{"compound": "Mg2Pb2S3Se", "space_group": "R-3m", "method": "AM05", "calculated band gap [eV]": 0.37}
{"compound": "SnAgNiPd", "space_group": "I-4m2", "method": "HSEsol", "calculated band gap [eV]": 0.00}
{"compound": "Zr2Rh2BiSb", "space_group": "P-4m2", "method": "HSE", "calculated band gap [eV]": 1.43}
{"compound": "Ag5CuPt2", "space_group": "I4/mmm", "method": "HSE12", "calculated band gap [eV]": 0.00}
{"compound": "Sr4SSe3", "space_group": "P4/mmm", "method": "HSE", "calculated band gap [eV]": 3.14}
{"compound": "CdAg2GeSe3Te", "space_group": "Cm", "system": "(010) in-plane biaxial strain of -0.8%", "method": "GGA-PBEsol", "calculated band gap [eV]": 0.00}
{"compound": "MgCaLi2Br4Cl2", "space_group": "P1", "system": "uniaxial [010] strain of +2%, laterally clamped", "method": "GGA-PBEsol", "calculated band gap [eV]": 4.49}
{"compound": "SbI3Br2Cl6", "space_group": "P-1", "system": "at 4.5 GPa", "method": "HSE06+D3(BJ)", "calculated band gap [eV]": 1.96}
{"compound": "TiAg", "space_group": "Pm-3m", "method": "GW (G0W0@PBEsol)", "calculated band gap [eV]": 0.00}
{"compound": "half-Heusler RuZrTe", "method": "r²SCAN", "calculated band gap [eV]": 1.39}
{"compound": "ScGaAl2N4", "space_group": "Pm", "system": "-1% biaxial strain in the (100) plane", "method": "r²SCAN", "calculated band gap [eV]": 3.58}
{"compound": "PbSrSe2", "space_group": "C2/m", "system": "using the SrSnSe2 cell parameters", "method": "GGA-PBEsol", "calculated band gap [eV]": 0.68}
{"compound": "AlS", "space_group": "Pnnm", "method": "HSE", "calculated band gap [eV]": 2.58}
{"compound": "V2MgO6", "space_group": "C2/m", "system": "pressure: 8 GPa", "method": "HSE", "calculated band gap [eV]": 3.92}
{"compound": "CaBa2B2Se6", "space_group": "C2/m", "method": "HSE", "calculated band gap [eV]": 2.57}
{"compound": "GaCuW2", "space_group": "Pmmm", "method": "optPBE-vdW", "calculated band gap [eV]": 0.00}
{"compound": "AgCNS", "space_group": "Pnnm", "method": "GGA-PBEsol", "calculated band gap [eV]": 2.14, "expt.": "AgCNS (C2/c): band gap = 3.4 eV (powder, nanostructure, diffuse reflectance)"}
{"compound": "KB3S5", "space_group": "P1", "method": "HSE", "calculated band gap [eV]": 3.60}
{"compound": "GaIrMo4Nb2", "space_group": "Pm", "method": "SOGGA11", "calculated band gap [eV]": 0.00}
{"compound": "Mg2RaSeS2", "space_group": "Immm", "method": "DFT-LDA", "calculated band gap [eV]": 1.91}
{"compound": "Sc6InBi2S3", "space_group": "C2/m", "method": "r2SCAN+rVV10", "calculated band gap [eV]": 0.00}
{"compound": "Pd5Hg", "space_group": "Cmmm", "method": "HSE", "calculated band gap [eV]": 0.00}
{"compound": "NaGaVO4", "space_group": "I-4", "method": "HSE", "calculated band gap [eV]": 2.56}
{"compound": "CsYS2", "space_group": "R-3m", "method": "WC", "calculated band gap [eV]": 2.06}
{"compound": "SnLa4P", "space_group": "P4/mmm", "method": "HSE12+SOC", "calculated band gap [eV]": 0.00}
{"compound": "half-Heusler ScAuSn", "space_group": "F-43m", "system": "-1% uniaxial strain along [001]", "method": "DFT-LDA", "remark": "doubtful: the gap is so narrow that the bands may be crossed or inverted", "calculated band gap [eV]": 0.11}
{"compound": "SnGeSe4", "space_group": "C2", "system": "-1% uniaxial strain parallel to [100]", "method": "r2SCANh", "calculated band gap [eV]": 2.45}
{"compound": "TiSnSe2Te2", "space_group": "P2/m", "method": "MS0", "calculated band gap [eV]": 0.00}
{"compound": "HfZr2GeO8", "space_group": "Cmm2", "system": "on the lattice of HfTi2GeO8", "method": "LC-ωPBE", "calculated band gap [eV]": 10.21}
{"compound": "PtZr2S3Se3", "space_group": "P3m1", "method": "r2SCAN+D3(BJ)", "calculated band gap [eV]": 0.52}
{"compound": "BaGe2O5", "space_group": "C2/c", "method": "DFT-LDA", "calculated band gap [eV]": 2.20}
{"compound": "Cd3Hg3Se2Te4", "space_group": "Cm", "method": "mBEEF", "remark": "doubtful: the gap is so narrow that the bands may be crossed or inverted", "calculated band gap [eV]": 0.11}